DFT results

Formula, Symmetry, Case, experiment, Functional, Remark, Result
SnGeO3, R32, -, -, MACE-MPA-0+D3(BJ) (machine-learned potential), -, GH 33.03 GPa; Hill-averaged Young's modulus 92.12 GPa; elastic stiffness c11 206.7 GPa; elastic stiffness c12 146.8 GPa; elastic stiffness c13 109.6 GPa; elastic stiffness c33 177.8 GPa
AgCuPdSn, R3m, -, -, PET-OMat-S (machine-learned potential), -, minimum optical phonon frequency ω_min at the Γ point (imaginary modes negative) 37.07 cm^-1
LiZn, R-3m, -, LiZn (Fd-3m): volume = 15.14 Å³/atom (diffraction), GGA-PBE, -, mean atomic volume 14.5 Å3/atom
NiPd, P-6m2, -, -, revPBE, doubtful, average vF 2.023 10⁵ m/s
Fe7Co5Ni2, P2/m, -1% axial strain in the [001] direction, -, MACE-MPA-0 (machine-learned potential), -, mean atomic volume 11.7 Å3/atom
PbRu2SnO6, P4/mmm, -, -, SevenNet-l3i5 (machine-learned potential), -, mean atomic volume 12.7 Å3/atom
LiInO2, P41212, -, -, GGA-PBEsol, -, "minimum optical phonon frequency ω_min at the Γ point (imaginary modes negative) 44.75 cm^-1; mean high-frequency relative permittivity 3.901; n_avg (long-wavelength limit, mean over directions) 1.975"
fcc Fe, Fm-3m, -, "C11 = 154 GPa (fcc, 1428 K), C12 = 122 GPa (γ (fcc), single crystal, 1428 K, adiabatic, approximate); Fe (Im-3m): Poisson's ratio = 0.29 (polycrystal, 295 K), longitudinal speed of sound = 5940 m/s (298 K)", GGA-PBE, not the ground state; doubtful, elastic stiffness c11 337.8 GPa; elastic stiffness c12 148.7 GPa; Poisson's ratio (Hill) 0.228; polycrystalline P-wave velocity 6.738 km/s
ordered Na0.25Li0.75H, Pmmm, -1.5% biaxial strain parallel to (100), -, GGA-PBEsol, -, mean atomic volume 9.3 Å3/atom
VNbS4, Cmmm, at 8 gigapascals, -, GGA-PBEsol, -, mean atomic volume 17.1 Å3/atom
Rb3TaSe4, I-42m, -, -, PET-OMat-S (machine-learned potential), -, mean atomic volume 46.9 Å3/atom
PbGeO3, Pm-3m, +1% uniaxial strain along [001], "unstrained PbGeO3 (R-3): volume = 17.08 Å³/atom (293 K, diffraction)", PBEsol+D3, -, mean atomic volume 11.3 Å3/atom
SnSi5, C2/m, +1.5% biaxial strain parallel to (100), -, GGA-PBE, -, calculated VBM–CBM gap 0.30 eV
CrSO4, Pnma, -, -, PBE+U, -, enthalpy of formation -1.98 eV atom⁻¹
SnSi3O8, Cmmm, -, -, GGA-PBEsol, -, unit-cell parameter a 6.058 angstrom; b lattice parameter 6.229 angstrom; lattice constant c 5.679 angstrom; density 5.129 g/cm^3; mean NN distance 1.814 angstrom
HfSiN2O, Cc, -, -, HSE06@PBE, -, calculated VBM–CBM gap 5.02 eV
La3Mo2N3O4, I-4m2, -, -, GGA-PBEsol, -, mean atomic volume 13.3 Å3/atom
Zr6Ir7Ni8Al8, Fm-3m, -, -, GGA-PBE, -, unit-cell parameter a 12.08 angstrom
NiCu3, R-3m, +1% biaxial strain parallel to (0001), -, GGA-PBE, -, unit-cell parameter a 2.560 angstrom; lattice constant c 24.79 angstrom; density 8.830 g/cm^3; mean NN distance 2.528 angstrom; shortest Cu–neighbor distance in the first coordination shell 2.517 angstrom; largest Cu–ligand distance in the first coordination shell 2.563 angstrom
Cu3V2Sb4, P6_3/mmc, -, -, r²SCAN, -, DOS near EF (about ±0.4 eV) 0.429 states/eV per atom
Cd6Se5Te, P3m1, -, -, r²SCAN, -, enthalpy of formation -0.72 eV atom⁻¹
ordered GeS0.5Se0.5, -, atomically thin sheet, -, SevenNet-l3i5 (machine-learned potential), without LO-TO splitting, highest-frequency Γ mode without LO–TO splitting 264 cm^-1
BaSrTiSnO6, I-4, -, -, r²SCAN, -, calculated VBM–CBM gap 3.47 eV
HfWSi2, Pmmm, at 3 gigapascals, -, r²SCAN, -, mean atomic volume 15.4 Å3/atom
MoSeS (molybdenum sulfide selenide), P-3m1, -, -, PBE+D3(BJ), -, unit-cell parameter a 3.210 angstrom; lattice constant c 24.81 angstrom; density 6.207 g/cm^3; mean NN distance 2.464 angstrom
NaCuH2S2, Pccm, -, -, r²SCAN, doubtful, hole effective mass mh* harmonically averaged over directions 1.617 m₀
In2BAlN4, Cm, -, -, PBE0, -, calculated lowest direct band-gap energy E_dir 2.355 eV
WMo3Te8, Imm2, +2% biaxial strain in the (010) plane, -, GGA-PBE, -, hole effective mass mh* harmonically averaged over directions 1.207 m₀
LiTlMn4O10, Pm, -, -, PBE+U, -, magnetization M 0.75 μ_B/atom
wurtzstannite silver zinc tin sulfide, -, -, -, r²SCAN, -, mean atomic volume 23.0 Å3/atom
gaspéite (nickel carbonate), -, "biaxially strained by +1% in the (0001) plane, cell otherwise fixed", -, GGA-PBE, -, magnetization M 0.00 μ_B/atom
LiBiO3, R-3, -, -, mBJ, -, hole effective mass mh* harmonically averaged over directions 2.916 m₀